{"formula": "FeCsOSe", "sg": "Ima2, no. 46", "xc": "r²SCAN", "largest altermagnetic splitting [eV]": 0.26, "mean altermagnetic splitting [eV]": 0.040, "lead of the best altermagnetic order over the best other [meV per magnetic atom]": 87.9}
{"formula": "Cs₂LiAlSb₂ (cesium lithium aluminum antimonide)", "sg": "Ibam, no. 72", "case": "gap: HSE06, wavelength: 589, thickness: 500", "xc": "r2SCAN+rVV10 with independent particles and HSE06's gap, at long wavelengths", "long-wave refractive index by independent particles": 2.73, "long-wave birefringence by independent particles": 0.218}
{"formula": "demicheleite-(I) (BiSI)", "xc": "r²SCAN", "formation energy [eV per atom]": -0.5, "observed": "formation enthalpy = -121.7 kJ/mol, or -0.4204 eV/atom (powder, 298 K, EMF of concentration cells)"}
{"formula": "MnFe3As4", "sg": "Pm", "xc": "r²SCAN", "remark": "the magnetic order is undecided", "magnetic moment [μB per atom]": 0.1}
{"formula": "NOI", "sg": "C2/m, no. 12", "xc": "r2SCAN+rVV10", "volume [Å³ per atom]": 23}
{"formula": "Na₄MgFe₂As₄ (sodium magnesium iron arsenide)", "sg": "I4̄2m, no. 121", "xc": "r2SCAN+rVV10", "volume [Å³ per atom]": 21}
{"formula": "Ir₂BiSbS₂", "sg": "P2₁, no. 4", "xc": "HSE", "computed band gap [eV]": 1.7}
{"formula": "Ba₄CuO₆ (barium copper oxide)", "sg": "I4/mmm, no. 139", "xc": "r²SCAN", "density [g/cm³]": 6.22, "cohesive energy [eV/atom]": 4.88, "states at Fermi level [per eV per atom]": 0.22}
{"formula": "PtSnBr₆ (platinum tin bromide)", "sg": "R3, no. 146", "xc": "rev-vdW-DF2", "formation energy [eV per atom]": -0.5}
{"formula": "CuCl₂ (copper chloride)", "sg": "Cc, no. 9", "xc": "r2SCAN+rVV10", "formation energy [eV per atom]": -0.8, "observed": "CuCl2 (C2/m): formation enthalpy = -220.1 kJ/mol (298 K)"}
{"formula": "Be₃Eu₃Si₂As", "sg": "P6̄m2, no. 187", "xc": "r2SCAN+rVV10", "formation energy [eV per atom]": -0.6}
{"formula": "B4O5F2", "sg": "Cmc21", "xc": "r²SCAN", "computed band gap [eV]": 9.4}
{"formula": "MoNbS₂Br₂", "sg": "Imm2, no. 44", "xc": "r2SCAN+rVV10", "formation energy [eV per atom]": -1.1}
{"formula": "Rb₂S₂ (rubidium sulfide)", "sg": "Immm, no. 71", "xc": "HSEsol", "volume [Å³ per atom]": 36, "observed": "Rb2S2 (R-3m): volume = 39.38 Å³/atom (diffraction)"}
{"formula": "Ti3W5Cu6", "sg": "P4/mmm", "xc": "GGA-PBE", "largest atomic moment [μB]": 0.60, "magnetisation [T]": 0.06, "size of the spin polarisation at Fermi level [%]": 20, "lead of parallel spins over the best other order [meV per magnetic atom]": 0.0}
{"formula": "Eu₂Ir₉B₆ (europium iridium boride)", "sg": "P6/mmm, no. 191", "xc": "r²SCAN", "density [g/cm³]": 14.66, "energy above competing phases [meV/atom]": -13, "cohesive energy [eV/atom]": 6.77, "states at Fermi level [per eV per atom]": 0.63}
{"formula": "YCrO3", "sg": "Pnma", "xc": "PBE+U", "computed band gap [eV]": 2.7}
{"formula": "intermetallic VFe₂Rh", "sg": "F4̄3m, no. 216", "xc": "r²SCAN", "largest atomic moment [μB]": 3.13, "magnetisation [T]": 1.11, "size of the spin polarisation at Fermi level [%]": 18, "lead of parallel spins over the best other order [meV per magnetic atom]": 71}
{"formula": "NbVP2S6", "sg": "C2", "xc": "r2SCAN+rVV10", "largest atomic moment [μB]": 2.09, "magnetisation [T]": 0.00}
{"formula": "RbHgNbF6", "sg": "F-43m", "xc": "r²SCAN", "density [g/cm³]": 3.76, "energy above competing phases [meV/atom]": 59, "cohesive energy [eV/atom]": 4.41}
{"formula": "MnC6S", "sg": "Amm2", "xc": "r2SCAN+rVV10", "density [g/cm³]": 2.46, "energy above competing phases [meV/atom]": 126, "cohesive energy [eV/atom]": 6.75}
{"formula": "NaReN₂ (sodium rhenium nitride)", "sg": "R3̄m, no. 166", "xc": "HSE", "computed band gap [eV]": 0.0}
{"formula": "Pt₂CrO₆ (platinum chromium oxide)", "sg": "P2₁/c, no. 14", "xc": "r2SCAN+U", "bulk modulus [GPa]": 217}
{"formula": "LaMo₆S₈ (lanthanum molybdenum sulfide)", "sg": "R3̄, no. 148", "xc": "r²SCAN", "density [g/cm³]": 5.71, "energy above competing phases [meV/atom]": -62, "cohesive energy [eV/atom]": 5.21, "states at Fermi level [per eV per atom]": 0.46}